First-principles data

When a substitutional Al impurity at the Si site (AlSi) in tetragonal MoSiAs (space group P4/nmm, tetragonal) (1 in 8) is calculated with DFT-r2SCAN, the lattice constant a is 3.471 Å, the lattice constant c is 7.697 Å, the mean distance from the doped site to its 8 nearest neighbours is 2.566 Å and the change in volume per atom is 0.414 %.

We ran DFT-PBE on a substitutional As impurity at the Te site (AsTe) (next to 2 Cd and 2 Hg) in orthorhombic CdHgSTe (space group Pmm2, orthorhombic) (1 in 8) and found that its lattice constant a is 4.428 Å, its lattice constant b is 4.398 Å, its lattice constant c is 12.61 Å, its mean distance from the doped site to its 4 nearest neighbours is 2.615 Å and its change in volume per atom is -1.556 %.

We ran DFT (LDA) on trigonal SnSi2CGe2 (space group P3m1, trigonal) and found that its lattice constant a is 3.768 Å and its lattice constant c is 9.262 Å.

When a substitutional In impurity at the Al site (InAl) in orthorhombic Y2AlSi2 (space group Immm, orthorhombic) (14.3% In) is calculated with DFT-r2SCAN, the lattice constant a is 4.096 Å, the lattice constant b is 5.745 Å, the lattice constant c is 8.741 Å, the mean distance from the doped site to its 4 nearest neighbours is 2.734 Å and the change in volume per atom is 1.129 %.

We ran PBE+D3(BJ) on monoclinic TaMoSe4 (space group Cm, monoclinic) and found that its lattice constant a is 12.55 Å, its lattice constant b is 3.360 Å, its lattice constant c is 5.829 Å, its density is 8.101 g/cm³, its mean distance to the nearest neighbour is 2.551 Å and its β of the conventional cell is 98.76 °.

In the lab, V3Si (Pm-3n) shows a = 4.71 Å (A15, Cr3Si type). When A15 V3Si (space group Pm-3n) is calculated with DFT-PBEsol, the lattice constant a is 4.663 Å.

We ran DFT-PBEsol on rhombohedral ordered Cd0.2Zn0.8S (space group R3m, rhombohedral) and found that its lattice constant a is 3.841 Å, its lattice constant c is 47.58 Å, its density is 4.377 g/cm³, its mean distance to the nearest neighbour is 2.335 Å and its shortest distance between two atoms is 2.311 Å.

As measured, Sr2GaTaO6 (I4/m) has a = 5.575, c = 7.895 Å (298 K, diffraction). We ran DFT-PBEsol on tetragonal Sr2GaTaO6 (space group I4/m, tetragonal) and found that its lattice constant a is 5.549 Å, its lattice constant c is 7.935 Å, its density is 7.093 g/cm³, its mean distance to the nearest neighbour is 2.106 Å and its mean distance from Sr to its 12 nearest neighbours is 2.789 Å.

We ran DFT-r2SCAN on hexagonal ordered Ta0.5Nb0.5C (space group P-6m2, hexagonal) and found that its lattice constant a is 3.053 Å, its lattice constant c is 5.733 Å, its density is 10.69 g/cm³, its mean distance to the nearest neighbour is 2.269 Å and its mean distance from Nb to its 6 nearest neighbours is 2.278 Å.

Experimentally, ThPd3 (P63/mmc) has a = 5.856, c = 9.826 Å (TiNi3 type). We ran DFT-r2SCAN on TiNi3-type ThPd3 (space group P63/mmc) and found that its lattice constant a is 5.878 Å and its lattice constant c is 9.898 Å.

Measurements on ScF3 (Pm-3m) find a = 4.013 Å (300 K, diffraction). When ReO3-type ScF3 is calculated with DFT-PBE, the lattice constant a is 4.062 Å.

Experiment gives H2MgO2 (P-3m1) a = 3.147, c = 4.769 Å (brucite, 299 K, X-ray diffraction) and a density of 2.39 g/cm³ (brucite, from specific gravity). We ran PBE+D3(BJ) on brucite H2MgO2 (space group P-3m1, trigonal) and found that its lattice constant a is 3.159 Å, its lattice constant c is 4.609 Å, its density is 2.431 g/cm³, its mean distance to the nearest neighbour is 1.195 Å and its mean distance from Mg to its 6 nearest neighbours is 2.100 Å.

When Li2TaSbO6 (space group R3) is calculated with DFT-PBEsol, the lattice constant a is 5.141 Å and the lattice constant c is 13.69 Å.

When a substitutional vanadium impurity at the Cr site in orthorhombic InCrO2Cl2 (space group Pmm2, orthorhombic) (1 in 4) is calculated with rev-vdW-DF2, the lattice constant a is 3.395 Å, the lattice constant b is 3.936 Å, the lattice constant c is 7.978 Å, the mean distance from the doped site to its 4 nearest neighbours is 2.062 Å and the change in volume per atom is 0.274 %.

When PbZrO3 (Pbam) is measured, the density is 8.3 g/cm³. When tetragonal PbZrO3 (space group P4mm, tetragonal) is calculated with DFT-PBEsol, the lattice constant a is 4.118 Å, the lattice constant c is 4.253 Å, the density is 7.977 g/cm³, the mean distance to the nearest neighbour is 2.134 Å and the mean distance from Zr to its 5 nearest neighbours is 2.063 Å.

When a substitutional Nb impurity at the Hf site (NbHf) in rhombohedral HfZr3TiN5 (space group R3m, rhombohedral) (1 in 4) is calculated with DFT-r2SCAN, the lattice constant a is 3.189 Å, the lattice constant c is 38.93 Å, the mean distance from the doped site to its 6 nearest neighbours is 2.267 Å and the change in volume per atom is -0.410 %.

We ran DFT-PBEsol on orthorhombic KLiTa2O6 (space group Pmm2, orthorhombic) and found that its lattice constant a is 3.971 Å, its lattice constant b is 7.938 Å and its lattice constant c is 3.985 Å.

When Sn substituting for As in Na3AsS4 (space group I-43m) (1 in 4) is calculated with DFT-PBEsol, the lattice constant a is 7.010 Å, the mean distance from the doped site to its 4 nearest neighbours is 2.396 Å and the change in volume per atom is 0.683 %.

We ran DFT-PBEsol on triclinic InGa7As7Se (space group P1, triclinic) (far pair) and found that its lattice constant a is 7.715 Å, its lattice constant b is 8.322 Å, its lattice constant c is 12.45 Å and its shortest distance between the two Se atoms is 5.467 Å.

Experiment gives WN2 (hexagonal) a density of 7700 kg/m³. When hexagonal WN2 (space group P-6m2, hexagonal) is calculated with DFT-r2SCAN, the lattice constant a is 2.910 Å, the lattice constant c is 3.893 Å, the density is 12.32 g/cm³, the mean distance to the nearest neighbour is 1.640 Å and the shortest distance between two atoms is 1.417 Å.

When TiH2 (Fm-3m) is measured, a = 4.454 Å (CaF2 type) and the density is 3.75 g/cm³ (fcc). We ran DFT-r2SCAN on fluorite-type TiH2 and found that its lattice constant a is 4.409 Å, its density is 3.865 g/cm³, its mean distance to the nearest neighbour is 1.909 Å and its shortest distance between two atoms is 1.909 Å.

We ran DFT-PBEsol on O substituting for N (site 2 of 2) in YSc2N3 (space group C2/m) (1 in 15) and found that its lattice constant a is 5.654 Å, its lattice constant b is 9.749 Å, its lattice constant c is 3.242 Å, its mean distance from the doped site to its 6 nearest neighbours is 2.340 Å and its change in volume per atom is -0.458 %.

We ran DFT-r2SCAN on a substitutional Sb impurity at the Si site (SbSi) (site 7 of 8) in monoclinic ordered Si0.5Ge0.5 (space group P21, monoclinic) (1 in 16) and found that its lattice constant a is 11.16 Å, its lattice constant b is 5.578 Å, its lattice constant c is 11.16 Å, its mean distance from the doped site to its 4 nearest neighbours is 2.611 Å and its change in volume per atom is 1.682 %.

When CoPt3Si4 (space group Pm) is calculated with DFT-PBE, the lattice constant a is 5.447 Å, the lattice constant b is 3.547 Å and the lattice constant c is 5.964 Å.

We ran DFT-r2SCAN on orthorhombic InAl2N3 (space group Cmc21, orthorhombic) and found that its lattice constant a is 9.760 Å, its lattice constant b is 5.611 Å, its lattice constant c is 5.199 Å, its density is 4.919 g/cm³, its mean distance to the nearest neighbour is 1.934 Å and its shortest distance between two atoms is 1.888 Å.

When orthorhombic BaPbTi2O6 (space group Imm2, orthorhombic) is calculated with DFT-PBE, the lattice constant a is 5.752 Å, the lattice constant b is 7.868 Å and the lattice constant c is 5.866 Å.

We ran DFT-PBE on a substitutional Al impurity at the Si site (AlSi) in rhombohedral CdSiH6 (space group R-3, rhombohedral) (1 in 4) and found that its lattice constant a is 5.064 Å, its lattice constant c is 12.48 Å, its mean distance from the doped site to its 6 nearest neighbours is 1.747 Å and its change in volume per atom is -0.066 %.

We ran DFT-r2SCAN on monoclinic TaWMoSi6 (space group Cm, monoclinic) and found that its lattice constant a is 8.556 Å, its lattice constant b is 3.217 Å and its lattice constant c is 9.722 Å.

When rhombohedral MgPtO2 (space group R-3m, rhombohedral) is calculated with DFT-PBE, the lattice constant a is 2.972 Å, the lattice constant c is 18.35 Å, the density is 8.922 g/cm³, the mean distance to the nearest neighbour is 1.965 Å and the shortest distance between two atoms is 1.936 Å.

We ran DFT-PBEsol on orthorhombic GeSi2O6 (space group C222, orthorhombic) and found that its lattice constant a is 5.172 Å, its lattice constant b is 9.084 Å, its lattice constant c is 5.695 Å, its density is 2.790 g/cm³, its mean distance to the nearest neighbour is 1.640 Å and its mean distance from Si to its 4 nearest neighbours is 1.626 Å.

When a substitutional Ge impurity at the Sb site (GeSb) (site 2 of 2) in monoclinic ordered Sb2Se1.5Te1.5 (space group C2/m, monoclinic) (25% Ge) is calculated with rev-vdW-DF2, the lattice constant a is 19.70 Å, the lattice constant b is 4.112 Å, the lattice constant c is 7.092 Å, the mean distance from the doped site to its 6 nearest neighbours is 2.908 Å and the change in volume per atom is -4.747 %.

We ran DFT-PBEsol on hexagonal Cs2ScAsSe (space group P-6m2, hexagonal) and found that its lattice constant a is 4.522 Å, its lattice constant c is 10.98 Å, its density is 3.966 g/cm³, its mean distance to the nearest neighbour is 3.042 Å and its mean distance from Sc to its 3 nearest neighbours is 2.611 Å.